DFT results

Calculations on Zn substituting for Ni (site 1 of 3) in Fe4PtNi3 (P4/mmm) (1 in 12) with PBEsol yield an energy of substitution of 0.14 eV.
With r2SCAN, we obtain for cubic Rb2AgNiF6(110) (#225) (5.9 Å film) a VBM depth below vacuum of 6.13 eV.
Calculations on a (110)-oriented film of RhNiAl2 (about 12 Å thick) with PBEsol yield a lattice parameter a of 4.142 Å, a cell parameter along the b axis of 5.857 Å, an average nearest-neighbor distance of 2.486 Å and a thickness between the outermost atoms of 10.54 Å.
With WC, we obtain for Rh5Cu (C2/m) (remark: doubtful: it includes the strain energy of another functional's geometry) a formation energy from the elements of 0.07 eV per atom.
Calculations on lutetium incorporated on the bismuth sublattice in hexagonal Bi2Si3O9 (#176) (1 in 4) with PBEsol+SOC yield a theoretical largest eigenvalue gap in the neighborhood of the Fermi level of 3.324 eV and a theoretical E_LUMO − E_HOMO of 3.324 eV.
With r2SCAN, we obtain for tetragonal HfPt2Au(110) (#123) (12.2 Å film) a specific surface energy of 1.40 J/m^2.
With HSE06, we obtain for tetragonal FeIr2Pt (#119) (remark: doubtful: it includes the strain energy of another functional's geometry) a formation energy from the elements of -0.20 eV per atom.
Calculations on the (11-20) surface of In2Ga2PSb3 (R-3m) (9.9 Å film) with PBEsol yield a specific surface energy of 0.59 J/m^2.
With BEEF-vdW, we obtain for chromium incorporated on the nickel sublattice (site 1 of 2) in tetragonal Ni3GeS4 (#121) (1 in 12) a near-Fermi-level density of states (DOS, window half-width ≈ 0.4 eV) of 0.757 states/eV per atom, a spin polarization near the Fermi level of 6.22 % and a maximum atom-resolved spin moment of 2.691 μB.
Calculations on a neutral arsenic vacancy defect (site 2 of 4) in trigonal ordered Zr0.75Ti0.25As (#156) (32-atom cell, from the pure elements) with SG4 yield a defect formation energy of 3.91 eV.
Calculations on a two-dimensional structure of monoclinic PtS2Cl2 (#12) (3 layers) with r2SCAN+rVV10 yield an electron affinity (EA) of 6.19 eV.
With LDA, we obtain for tetragonal La2SbO2(100) (#139) (8.0 Å film) a theoretical band gap E_g of 0.00 eV. As measured, La2SbO2 (anti-ThCr2Si2 type tetragonal, I4/mmm) has a band gap of 0.17 eV (film, optical absorption).